Crystal & Symmetry & System & Method & Remark & Result & experiment \\
\hline
C1 N1 Ta1 Ti1 & #25 & - & DFT (PBEsol) & - & volume 10.5 Å³ per atom & - \\
K2TlGaSe6 & Cm & - & HISS & - & volume 30.2 Å³ per atom & - \\
Al1 Au1 S2 & #166 & - & DFT-LDA & - & hole mass (harmonic mean over directions) 0.595 m_e & - \\
Al1 Hg2 & #11 & in the unit cell of Ag2Al & r2SCAN meta-GGA & - & lowest optical phonon at the zone centre (negative if imaginary) 34.74 cm⁻¹ & - \\
Al1 Bi2 Ga2 P1 & #119 & - & DFT-LDA & - & bulk modulus 56 GPa & - \\
Ti2GeN & P63/mmc & - & SevenNet-l3i5 (machine-learned potential) & - & lowest optical phonon at the zone centre (negative if imaginary) 75.63 cm⁻¹ & - \\
Ge2 Ni3 Pt1 Si2 & #38 & - & HSE06 hybrid DFT & - & calculated band gap 0.00 eV & - \\
Al2 As2 In1 N1 & #119 & (001)-plane biaxial strain: +3%, cell clamped out of plane & TPSSh & - & calculated band gap 0.29 eV & - \\
TaAu2 & I4/mmm & - & MACE-MPA-0 (machine-learned potential) & - & formation energy 0.01 eV per atom & - \\
PtPdIn & C2/m & +5.4% shear strain between [010] and [001] & PET-OMAD-S (machine-learned potential) & - & energy relative to the unstrained cell 9.602 meV/atom; shear stress 3.482 GPa & - \\
Cd2 Pb2 S3 Se1 & #5 & - & r2SCAN meta-GGA & - & electron effective mass 0.18 electron masses & - \\
Sn3WS2Se3 & P3m1 & - & rVV10 & - & lowest optical phonon at the zone centre (negative if imaginary) 18.33 cm⁻¹ & - \\
Al1 In1 Li2 S4 & #82 & - & DFT (PBEsol) & - & formation energy -1.12 eV per atom & - \\
Ir1 Mo1 O6 Ru1 & #156 & -0.5% (0001) biaxial strain & DFT-LDA & - & magnetic moment 0.20 μB per atom & - \\
Cd2 Pb4 S1 Se5 & #12 & - & DFT (PBEsol) & doubtful: it relaxed to a cell whose proportions differ from the given one's by over 8% & transverse speed of sound in a polycrystal 1.809 km/s; elastic Debye temperature 203.3 K & - \\
Re1 Ru2 & #194 & - & PET-OMat-S (machine-learned potential) & - & bulk modulus 306 GPa & - \\
Ag2AuCu & P4/mmm & - & r2SCAN meta-GGA & - & density 12.45 g/cm³; mean distance to the nearest neighbour 2.729 Å; lattice constant a 2.856 Å; lattice constant c 7.791 Å; mean distance from the Ag site to its 12 nearest neighbours 2.824 Å & - \\
Br4 Cs1 Cu2 Li1 & #23 & - & PET-OMAD-S (machine-learned potential) & - & volume 30.7 Å³ per atom & - \\
Al4 Hf1 Ta2 & #139 & - & HSE06 hybrid DFT & - & formation energy -0.39 eV per atom & - \\
S5 Se3 Sn3 Ta1 & #6 & - & rVV10 & - & density of states within about 0.4 eV of the Fermi level 0.204 states/eV per atom & - \\
Al4 Ga1 Pt1 & #123 & - & HSE06 hybrid DFT & - & lowest optical phonon at the zone centre (negative if imaginary) 112.2 cm⁻¹ & - \\
As1 Ga3 N2 & #156 & - & r2SCAN meta-GGA & - & volume 14.7 Å³ per atom & - \\
Ag2 Ba1 Ge2 & #139 & - & r2SCAN-L & - & volume 23.2 Å³ per atom & volume 22.42 Å³/atom (diffraction) \\
Mg2CdZnTe4 & Pmm2 & - & TASK & - & electron effective mass 0.21 electron masses & - \\